DFT results

Crystal & Space group & Theory & Volume per atom [Å3/atom] & measured \\
\hline
Fe$_2$AlB$_2$ & Cmmm, No. 65 & r2SCAN meta-GGA & 9 & volume = 9.28 Å³/atom (diffraction) \\
ordered YTe$_{0.25}$S$_{0.75}$ & Cmmm, No. 65 & PET-MAD-S 1.6 (machine-learned potential) & 23 & - \\